Computed values

Formula & Symmetry & experiment & Functional & Average volume per atom [Å^3/atom] \\
\hline
Mn3Cr2Si3O12 & Ia-3d & volume = 10.22 Å³/atom (diffraction) & r2SCAN+U & 10.2 \\
Au2 Ga1 Ti1 & Fm$\bar{3}$m, no. 225 & - & GGA-PBE & 17.0 \\
As1 Bi1 O4 & C2/c, no. 15 & As1 Bi1 O4 (P21/c): volume = 13.35 Å³/atom (diffraction) & r²SCAN & 11.3 \\
Ir2 O9 Sr3 & R$\bar{3}$m, no. 166 & - & r²SCAN & 12.6 \\
Au1 Cs5 Te2 & C2/c, no. 15 & - & GGA-PBE & 64.9 \\
CsLi4Au & I4/mcm & - & r²SCAN & 30.9 \\
Br1 I3 Zn1 & I4$_1$22, no. 98 & - & GGA-PBE & 161.6 \\
B2 Co1 Mg1 O5 & P$\bar{1}$, no. 2 & - & r2SCAN+U & 9.6 \\